Crystal, Symmetry, System, measured, Theory, Remark, Result
monoclinic Fe5Co2Ni5, C2/m, +3.38% shear strain between [010] and [001], -, GGA-PBEsol, -, total magnetic moment per atom 1.60 μB per atom
tetragonal Pb4HgSeTe4, I4mm, -, -, PET-OMAD-S (machine-learned potential), -, ΔHf -0.31 eV/atom
ZnIn3AsTe4, P1, P1 order with 44% unlike pairs, -, HSE, -, theoretical electronic band gap 1.37 eV
tetragonal Zr4CrS4, I4/m, -, -, MACE-MPA-0 (machine-learned potential), -, elastic constant C44 44.69 GPa; Voigt-Reuss-Hill Poisson ratio ν_VRH 0.342; polycrystalline longitudinal sound velocity 5.275 km/s; aggregate shear-wave velocity VS 2.587 km/s; Debye temperature derived from elastic moduli 323.3 K
orthorhombic MnPt2Ni3, Pmmm, -, -, GGA-PBEsol, doubtful, total magnetic moment per atom 0.79 μB per atom
rhombohedral LiNiC2O6, R-3, -, -, HSE, -, V/N 9.2 Å^3/atom
monoclinic CrO2Cl2, P2_1, at 1.5 GPa, -, LC-ωPBE, -, theoretical electronic band gap 8.83 eV
tetragonal CaO2, I4_1/amd, -, "CaO2 (CaC2 type, I4/mmm): formation enthalpy = -157.5 kcal/mol (298 K)", r²SCAN, -, ΔHf -1.32 eV/atom
Sr2Y2CuAgO8, Amm2, -, -, r²SCAN, -, "near-Fermi-level density of states (DOS, window half-width ≈ 0.4 eV) 0.224 states/eV per atom"
orthorhombic Ta3B4, Immm, -, "a = 3.133 Å (on the paper's own axes), density = 13.6 g/cm³ (Nb3B4 type, X-ray)", r²SCAN, -, unit-cell parameter a 3.136 Å; b lattice parameter 3.289 Å; unit cell dimension c 14.02 Å; calculated density 13.46 g cm⁻³; avg. NN distance rNN 2.065 Å
PbGeAs2O8, C2/m, -, -, SevenNet-l3i5 (machine-learned potential), -, ΔHf -1.31 eV/atom
güggenite (MgCu2O3), -, -0.5% uniaxial strain along [100], unstrained MgCu2O3 (Pmmn): volume = 9.94 Å³/atom (diffraction), r²SCAN, -, V/N 9.9 Å^3/atom
LaNa3Te3, R-3, -, -, GGA-PBEsol, -, theoretical electronic band gap 2.14 eV
cubic LiHfIrSi, F-43m, -, -, LDA, -, V/N 13.9 Å^3/atom
tetragonal Co4PtPd2Ni3, P4mm, at 10 GPa, -, GGA-PBEsol, -, total magnetic moment per atom 0.98 μB per atom
NpAl2, Fd-3m, -, -, r²SCAN, -, V/N 20.5 Å^3/atom